Simulation summary

With r²SCAN-L, we obtain for RuSi in Cmcm, orthorhombic (in the PtSi lattice) a calculated band gap of 0.0 eV. Measurements on unstrained RuSi (P213) find a band gap of 0.31 eV (activated resistivity).

Calculations on TiLi2F6 in P-31m, trigonal (sheared by +2.25% between the [0001] and [1-100] axes) with HSE06 hybrid DFT yield a calculated band gap of 6.9 eV.